First-principles data

B32 GaLi / PBE / lowest zone-centre optic mode frequency (negative when imaginary) 163.9 cm⁻¹
NiAs-type titanium arsenide / PBE / computed band gap 0.00 eV
CdTi3C (Pm-3m) / r2SCAN / N(E) within ~0.2 eV of E_F 0.659 states/eV per atom / Voigt–Reuss–Hill shear modulus 109.7 GPa / E_Hill 266.4 GPa / elastic stiffness c11 328.8 GPa / elastic stiffness c12 68.58 GPa / elastic stiffness c44 97.88 GPa
AlB2-type TiB2 (P6/mmm) / PBEsol / E_f -1.13 eV atom⁻¹ [experimental value: formation enthalpy -323.9 kJ/mol, or -1.119 eV/atom]
Al2Lu (Fd-3m), using the LaAl2 cell parameters / r2SCAN / EPC constant λ 0.477 / mean free path of electrons at room temperature 5.846 nm
LuLiO2 (I41/amd) / PBE / V/N 12.3 Å³ per atom
ordered AlSb0.75As0.25 (P-43m) / LDA / bulk elastic modulus 60 GPa
TaMo2B6 (R-3m) / PBE / V/N 9.0 Å³ per atom
half-Heusler titanium cobalt antimonide, (001) plane strained biaxially by +2.4% / HSE06 / computed E_g (direct) 2.372 eV
ordered Ga0.5Al0.5N (P3m1) / PBEsol / harmonic average of the effective mass of holes over crystal directions 0.672 mₑ / Voigt–Reuss–Hill shear modulus 112.1 GPa / E_Hill 282.4 GPa / elastic stiffness c11 361.8 GPa / elastic stiffness c12 133.1 GPa
AlGaO3 (R3m), (0001) plane strained biaxially by +0.5% / HSE06@PBE / computed E_g (direct) 3.650 eV [experimental value: AlGaO3 (alloy, R-3c): band gap 6.45 eV (film, XPS energy-loss onset)]
defect chalcopyrite mercury gallium selenide / PBEsol / Debye temperature from elastic constants 204.8 K